Ag$_3$CuBr$_4$ (space group P$\bar{4}$3m) by AM05 → formation enthalpy -0.3 eV/atom
Sb4S3Te3 (space group C2/m) by PET-OMat-S (machine-learned potential) (remark: doubtful: it relaxed to a cell whose proportions differ from the given one's by over 8%) → G$_{VRH}$ 5.82 GPa, VRH Young's modulus 14.40 GPa, Poisson's ratio (Hill) 0.237, longitudinal sound speed in the polycrystalline material 1.829 km s⁻¹, polycrystalline shear wave velocity 1.073 km s⁻¹, θ$_D$ from the mean sound velocity 111.9 K
Al$_2$CaSi$_2$, film, in (11$\bar{2}$0) orientation,, about 8 Å thick, with strontium in place of the outermost calcium by HSE06 → calculated E$_g$ 0.8 eV
NbSSe (space group P63mc), sheet, 4 layers by PBE → calculated E$_g$ 0.0 eV
AlSb (space group F-43m), (110) surface, 11.0 Å film by PBE → conduction band minimum below the vacuum level 4.3 eV [expt.: electron affinity 3.65 eV (single crystal, (110) face, photoelectric threshold minus gap)]
CsGeCl3 (space group P21/m) by PBEsol → formation enthalpy -1.4 eV/atom
low cristobalite (SiO$_2$) by HSE06@PBE → calculated E$_g$ 7.3 eV [expt.: SiO2 (amorphous): band gap 8.9 eV (approximate)]
Si7C (space group P-43m) by MACE-MPA-0 (machine-learned potential) → average volume per atom 17 A^3/atom
ordered Mg$_{0.4}$Zn$_{0.6}$S (space group Cm), As substituting for S (As$_{\mathrm{S}}$) (site 1 of 5), on 1 of 15 sublattice sites by PBE+D3 → total spin moment per cell 1 μB, largest on-site spin moment 0.750 μB
GaYO$_3$ (space group R$\bar{3}$c) by revPBE → formation enthalpy -2.5 eV/atom
VC (space group P-6m2), (11-20) surface, 7.0 Å film by r2SCAN (remark: doubtful: it includes the strain energy of another functional's geometry) → surface energy σ 2.8 J/m² [expt.: VC (Fm-3m): mean surface energy 1.35 J/m²]
InZr$_3$N$_4$ (space group Pm$\bar{3}$m) by PBE → G$_{VRH}$ 96.99 GPa, VRH Young's modulus 251.8 GPa, frequency of the highest optical mode at Γ in the computed cell 441.3 cm^-1, mixing energy relative to InN and ZrN in the Fm$\bar{3}$m structure 119.7 meV/atom, Poisson's ratio (Hill) 0.298, longitudinal sound speed in the polycrystalline material 6.762 km s⁻¹
CoIrSi$_4$(11$\bar{2}$0) surface (space group R$\bar{3}$m), 3.9 Å slab by MACE-MPA-0 (machine-learned potential) → surface energy σ 1.4 J/m²
NiPdSi$_2$(110) surface (space group Pmm2), 6.8 Å slab by LDA (remark: doubtful: it includes the strain energy of another functional's geometry) → surface energy σ 1.3 J/m²
rutile VO$_2$ (space group P4$_2$/mnm) by PBE → DOS near E$_F$ (about ±0.2 eV) 0.515 states/eV per atom, spin polarization near the Fermi level 96.49 %, largest on-site spin moment 0.839 μB
CoPtOSe(11$\bar{2}$0) surface (space group R3m), 7.7 Å slab by PBEsol → DOS near E$_F$ (about ±0.2 eV) 0.725 states/eV per atom
BaSrBiCl (space group P4/mmm) by HSE06 (remark: doubtful: the step to a band edge, which was taken from another method's bands, may not hold here) → calculated E$_g$ 0.0 eV
roquesite (InCuS$_2$), (110) surface, 3.9 Å slab by PBEsol → ionization potential (IP) 5.3 eV [expt.: InCuS2 (I-42d): ionisation energy 5.05 eV]
In2SbBi (space group R3m), (11-20) surface, 4.8 Å film by PBE → conduction band minimum below the vacuum level 3.7 eV
MoWSe$_2$Te$_2$ (space group Cm) by rev-vdW-DF2 → average volume per atom 23 A^3/atom
α-WB(110) surface, 5.5 Å slab by PBEsol → surface energy σ 2.9 J/m²
CoNi2Al3 (space group Cmmm) by PET-OMat-S (machine-learned potential) → average volume per atom 12 A^3/atom
tetragonal LaVO4 (space group I41/amd) by PW91 → average volume per atom 15 A^3/atom [expt.: LaVO4 (P21/c): volume 13.91 Å³/atom (diffraction)]
AlGaMg$_3$O$_6$ (space group R3m), N substituting for O (N$_{\mathrm{O}}$) (site 4 of 6), on 1 of 24 sublattice sites by HSE06 → calculated energy gap between occupied and unoccupied states 2.737 eV, total spin moment per cell 1 μB, largest on-site spin moment 0.599 μB